Calculated properties

r2SCAN+D3(BJ) predicts that a substitutional Cl impurity at the S site (Cl_S) in 2H-WSSe (space group #186) (substitution level 1/8) (remark: doubtful: the moment doesn't fit the electron count, so bands are partly filled on this k-mesh) has a net magnetic moment of the simulation cell (spin only) of 0.664 Bohr magnetons and a largest atomic spin magnetic moment of 0.159 Bohr magnetons. PET-MAD-S 1.6 (machine-learned potential) predicts that NaAu2 (space group #194) has a volume per atom of 20.4 Å³/atom. As measured, NaAu2 (Fd-3m) has a volume of 20.16 Å³/atom (diffraction).